Within r2SCAN meta-GGA, SrPdP₂O₈ in No. 147 is found to have a slope of Eg versus pressure of 12.9 meV/GPa, a calculated derivative of the band gap with respect to ln V of -0.86 eV, a calculated derivative of the smallest direct gap with respect to ln V of -1.26 eV and a B of 66.6 GPa. Sn₆Mg₆Ba in No. 71 was studied in r2SCAN meta-GGA, where its ρ × λ (worst axis) equals 33.4 ×10⁻¹⁶ Ω m². Within r2SCAN+rVV10, Sn₃TeSeS in No. 11 is found to have an effective mass of holes in the b direction of 0.14 m₀, a hole mass 10° off the a-axis of 0.27 m₀ and a hole mass 10° off the ab-plane normal of 2.3 m₀. Within r2SCAN meta-GGA, Au₈Ge₃Bi₃ in No. 12 is found to have an Au 5d electron count per atom (filled states) of 9.6, an Au 5d-band center vs. EF (occupied states) of -4.82 eV, a Ge 4s electron count per atom (filled states) of 1.7, a Ge 4s-band center vs. EF (occupied states) of -8.38 eV, a Ge 4p electron count per atom (filled states) of 2.8 and a Ge 4p-band center vs. EF (occupied states) of -3.85 eV. Within r2SCAN meta-GGA, TaSrAsO₆ in No. 149 is found to have a principal EFG component Vzz at the Sr site of -4.06 ×10²¹ V/m², an electric field gradient asymmetry η at the strontium nucleus of 0.00, a Sr quadrupolar coupling magnitude of 29.9 MHz, a highest pure quadrupole resonance frequency of strontium of 4.99 MHz, a principal EFG component Vzz at the Ta site of 18.1 ×10²¹ V/m² and an electric field gradient asymmetry η at the tantalum nucleus of 0.00. Experiment gives Cs2PuCl6 (P-3m1) a volume of 32.26 Å³/atom (diffraction). Within r2SCAN+rVV10, Cs₂PuCl₆ (cesium hexachloroplutonate(IV)) in No. 225 is found to have a cell volume per atom of 31.8 Å^3/atom. Within HSE06 hybrid DFT, NpCrNaO₆ in No. 15 is found to have a calculated Eg^dir of 2.32 eV and a calculated E_gap with SO coupling of 2.18 eV. SrMgBr4 in P2/m was studied in r2SCAN+rVV10, where its convex hull distance ΔE_hull equals 76 meV per atom, its crystal binding energy relative to isolated atoms equals 3.61 eV per atom and its volumetric mass density equals 3.80 g/cm³. C₂H₁₂O₄S in No. 14 was studied in r2SCAN+rVV10, where its average volume of carbon atoms by Bader partitioning equals 11.2 Å³, its average volume of hydrogen atoms by Bader partitioning equals 3.9 Å³, its average volume of oxygen atoms by Bader partitioning equals 18.6 Å³ and its average volume of sulfur atoms by Bader partitioning equals 15.3 Å³. Sn₂Cu₄Sc₃ in No. 189 was studied in r2SCAN meta-GGA (remark: metallic, and in good metals electrons carry most of the heat), where its ratio of bulk to shear moduli (K/G) equals 1.99, its speed of longitudinal sound waves equals 5.01 km s⁻¹, its transverse sound velocity equals 2.75 km s⁻¹, its average elastic wave velocity vm equals 3.06 km s⁻¹, its TD equals 349 K and its theoretical minimum κL equals 0.86 W/(m·K). V₂HfMgO₆ in No. 1 was studied in r2SCAN+U, where its valence-band separation Ev1 − Ev2 within the VBM spin channel equals 0.03 eV. C₁₆H₁₂N₂O in No. 2 was studied in r2SCAN+rVV10 shifted to the HSE06 gap, where its E_onset (direct absorption, α = 1/μm) equals 3.78 eV, its calculated absorption threshold measured from the band-gap energy equals 0.06 eV, its E_onset (direct absorption, α = 10/μm) equals 3.84 eV, its linear absorption coefficient (direct transitions, 589 nm) equals 0.00 per μm and its theoretical maximum power conversion efficiency of a 0.5 μm thick solar cell from direct absorption equals 0.3 %. Within r2SCAN meta-GGA, PtIrCo₆ in No. 187 is found to have a R(450 nm) of 69 %, a R(550 nm) of 69 %, a R(633 nm) of 67 % and a R(650 nm) of 67 %. Within r2SCAN meta-GGA, Ta₂Ti₄Ge₅ in No. 72 is found to have a Ti-3d N(EF) per eV per Ti atom of 1.05, a Ta-5d N(EF) per eV per Ta atom of 0.42, a Ge-4s N(EF) per eV per Ge atom of 0.010 and a Ge-4p N(EF) per eV per Ge atom of 0.071. Within HSE06 hybrid DFT, Mn₂ZnCs₃Cl₉ in No. 160 is found to have a calculated bandgap energy of 4.56 eV. Within r2SCAN meta-GGA, WCoSi in Pnma is found to have a Co-site μ_spin magnitude (incl. SOC) of 0.37 μ_B. Within r2SCAN+rVV10, PaCe₂Ba₃P₆ in No. 12 is found to have a net spin moment of 0.08 Bohr magnetons per atom. Ac₂SrSe₄ in No. 122 was studied in r2SCAN+rVV10, where its average volume of strontium atoms by Bader partitioning equals 19.0 Å³, its average volume of actinium atoms by Bader partitioning equals 24.8 Å³ and its average volume of selenium atoms by Bader partitioning equals 33.7 Å³. Ca3In3Ga in C2/m was studied in r2SCAN meta-GGA (remark: metallic, and in good metals electrons carry most of the heat), where its ratio of bulk to shear moduli (K/G) equals 1.89, its speed of longitudinal sound waves equals 3.91 km s⁻¹, its transverse sound velocity equals 2.18 km s⁻¹, its average elastic wave velocity vm equals 2.43 km s⁻¹, its TD equals 238 K and its theoretical minimum κL equals 0.50 W/(m·K). C₁₂H₁₃N₃O in No. 2 was studied in r2SCAN+rVV10 shifted to the HSE06 gap, where its long-wavelength refractive index equals 1.76, its high-frequency dielectric constant equals 3.08, its optical constant n at 589 nm equals 1.80, its optical birefringence (λ → ∞) equals 0.402, its birefringence at 589 nm equals 0.464 and its Abbe number equals 21. ordered TiGe₀.₂₅Si₁.₇₅ in No. 24 was studied in r2SCAN meta-GGA, where its bulk modulus equals 146 GPa. Mg3Ge6P8 in P4332 was studied in r2SCAN meta-GGA, where its cell volume per atom equals 22.2 Å^3/atom. Within r2SCAN+U, AlNiAtO₆ in No. 102 is found to have a density of states effective mass for electrons of 0.31 m₀, a Nc at 300 K of 4.4e+18 per cm³, an E(next same-spin CB) − E(lowest CB) of 0.93 eV, a mh of 11 m₀, a m*_DOS,h of 12 m₀ and an effective valence band density of states (300 K) of 1e+21 per cm³. Within r2SCAN meta-GGA, ordered Hf₀.₅Zr₁.₅Au in No. 99 is found to have an ε2 at 0.5 eV excluding the intraband (Drude) term of 50, an ε2 at 0.75 eV excluding the intraband (Drude) term of 52, an ε2 at 1 eV excluding the intraband (Drude) term of 31, an ε2 at 1.25 eV excluding the intraband (Drude) term of 26, an ε2 at 1.5 eV excluding the intraband (Drude) term of 31 and an ε2 at 2 eV excluding the intraband (Drude) term of 25.